Computed values

Formula & Symmetry & System & Theory & Remark & Average volume per atom [A^3/atom] & lab value \\
\hline
Ni8GeSi7 & No. 8 & (001)-plane biaxial strain: -0.8% & DFT (PBEsol) & - & 11.9 & - \\
MoVN2 & No. 123 & - & SevenNet-l3i5 (machine-learned potential) & - & 9.5 & - \\
CaSrSn2O6 & No. 225 & - & MACE-MPA-0+D3(BJ) (machine-learned potential) & - & 13.4 & - \\
Ga3Al3P5As & No. 156 & (0001)-plane biaxial strain: +1% & DFT (PBEsol) & - & 21.0 & - \\
CoPS3 & C2/m & - & rev-vdW-DF2 & - & 17.3 & - \\
ZrVSe4 & Pc & +1.6% biaxial strain in the (001) plane & SevenNet-l3i5 (machine-learned potential) & doubtful: it relaxed to a cell whose proportions differ from the given one's by over 8% & 21.5 & - \\
LaLuAl2O6 & I-42m & - & DFT (r2SCAN) & - & 10.4 & - \\
WMoSe4 & No. 187 & - & rev-vdW-DF2 & - & 20.6 & - \\
CuPt-ordered InGaAs2 & R3m & - & DFT (PBEsol) & - & 25.5 & - \\
body-centered cubic metallic silver & - & - & PBE+rVV10L & - & 17.5 & Ag (Fm-3m): volume = 17.06 Å³/atom (diffraction) \\
YSc5N6 & No. 47 & - & MACE-MPA-0 (machine-learned potential) & - & 12.1 & - \\
NiPt & No. 221 & - & DFT (PBEsol) & - & 12.7 & - \\
KLaHf2O6 & No. 225 & - & DFT (PBEsol) & - & 13.6 & - \\
BaMnSb2 & No. 139 & (001)-plane biaxial strain: +1.2% & DFT (PBE) & not the ground state & 31.2 & unstrained BaMnSb2 (I4/mmm): volume = 31.22 Å³/atom (diffraction) \\
Ag3AuCu2Sn2 & No. 6 & (010)-plane biaxial strain: +3% & PW91 & - & 18.4 & - \\
In3GaSe4 & No. 121 & uniaxial strain ε = +0.75% along [001] & PET-OMAD-S (machine-learned potential) & - & 25.6 & - \\
InAg3O2 & No. 51 & - & MACE-MPA-0 (machine-learned potential) & - & 19.3 & - \\
pyrite cobalt disulphide & - & - & MACE-MPA-0 (machine-learned potential) & - & 13.5 & volume = 14.16 Å³/atom (295 K, diffraction) \\
gamma-HMnO2 & P21/c & at 8 GPa & DFT (r2SCAN) & - & 7.9 & HMnO2 (P21/c) at ambient pressure: volume = 8.45 Å³/atom (diffraction) \\
B19 MoIr & Pmma & - & PET-OMAD-S (machine-learned potential) & - & 14.5 & volume = 14.64 Å³/atom (diffraction) \\
VNiSi & No. 216 & - & PET-OMat-S (machine-learned potential) & - & 13.6 & - \\
Bi2SSeTe & No. 160 & (0001)-plane biaxial strain: +1% & SevenNet-l3i5+D3(BJ) (machine-learned potential) & - & 28.9 & - \\
HfZrVN3 & No. 156 & - & DFT (r2SCAN) & doubtful & 10.8 & - \\
hcp scandium & No. 194 & P = 1.5 GPa & DFT (PBEsol) & - & 23.0 & Sc (P63/mmc) at ambient pressure: volume = 24.81 Å³/atom (diffraction) \\
Ba2TiPbO6 & No. 225 & - & MACE-MPA-0 (machine-learned potential) & - & 14.6 & - \\
zinc aluminate spinel & No. 227 & - & revPBE & - & 9.9 & volume = 9.44 Å³/atom (diffraction) \\
ZnSnSSe & No. 38 & P = 6 GPa & PET-OMat-S (machine-learned potential) & - & 20.5 & - \\
WSSe & No. 187 & (0001)-plane biaxial strain: +3% & PET-OMat-S+D3(BJ) (machine-learned potential) & - & 19.6 & - \\
Hf2TiCN2 & No. 139 & - & DFT (PBE) & - & 11.2 & - \\
Bi2Te3 & R-3m & +2.4% biaxial strain in the (0001) plane & GFN1-xTB (tight binding) & - & 30.6 & unstrained Bi2Te3 (R-3m): volume = 33.95 Å³/atom (diffraction) \\
AlB5N6 & No. 38 & P = 4.5 GPa & rev-vdW-DF2 & - & 8.9 & - \\
cubic double perovskite Sr2GaSbO6 & - & - & DFT (PBEsol) & - & 12.2 & - \\